Calculated properties

compound, space group, system, functional, remark, result, observed
monoclinic MgCdZnO3, "Cm, No. 8", -, PBEsol, -, CBM effective mass 0.18 m_e, -
tetragonal RuWO5, "I4mm, No. 107", -, PBE, -, net magnetization 0.15 μB per atom, -
hexagonal Co4MgGe, "P-6m2, No. 187", under 15 GPa pressure, PBE, -, average volume per atom 11.2 Å³ per atom, -
orthorhombic ordered AuGa0.5Al1.5, "Pmmm, No. 47", -, PBE, -, ρ 7.776 g/cm^3; average distance from each atom to its closest neighbor 2.697 Å; a-axis length 3.640 Å; cell parameter along the b axis 4.038 Å; length of lattice vector c 7.913 Å; mean bond length between the Au site and its 8 nearest neighbours 2.703 Å, -
orthorhombic InGaAlSb3, "Pmm2, No. 25", -, PBEsol, -, average volume per atom 30.8 Å³ per atom, -
trigonal Ag2CuIn, "P3m1, No. 156", under 5 GPa pressure, r2SCAN, doubtful, Fermi-surface average of v_F 9.307 10⁵ m/s, -
hcp Al, "P63/mmc, No. 194", (0001) in-plane biaxial strain of -1%, r2SCAN, -, DOS within ~0.2 eV of E_F 0.383 states/eV per atom; Fermi-surface average of v_F 15.19 10⁵ m/s, -
hexagonal Zr2GeO3, "P-6m2, No. 187", -, PBEsol, -, a-axis length 3.070 Å; length of lattice vector c 9.735 Å; ρ 6.335 g/cm^3; average distance from each atom to its closest neighbor 2.279 Å, -
orthorhombic NaLiMg2F6, "Amm2, No. 38", under 10 GPa pressure, HSE06@PBE, -, calculated lowest direct band-gap energy E_dir 10.18 eV, -
HfSi, Cmmm, -, LDA, without LO-TO splitting, maximum zone-center phonon frequency (no LO-TO splitting) 322 cm⁻¹, -
monoclinic LiFeS2O8, "P21, No. 4", -, r2SCAN, -, maximum site-projected spin moment 4.190 Bohr magnetons, "LiFeS2O8 (P21/c): ordered moment 4.33 μB (for Fe, 1.85 K, neutron powder diffraction)"
trigonal Sc2Ge2Te5, "P-3m1, No. 164", (0001) in-plane biaxial strain of -3%, rVV10, -, strain along the (0001) plane normal 2.226 %, -
Pb2ZrSnO6, Amm2, "+2% biaxial strain in the (001) plane, other dimensions held", PBEsol, doubtful, hole conductivity effective mass (directional harmonic mean) 1.579 m_e; E(ε) − E(0) 10.15 meV per atom, -
monoclinic CdHg5Te6, "C2, No. 5", -, LDA, -, CBM effective mass 0.27 m_e, -
Ni3Cu3Sn2, Pm, at 6 GPa, PBE, -, longest Ni–neighbour distance in the first coordination sphere 2.824 Å; volume change -3.914 %, -
tetragonal BaLiAgGeSe4, "I-4, No. 82", "ε_[001] = +2%, uniaxial", WC, -, average volume per atom 26.1 Å³ per atom, -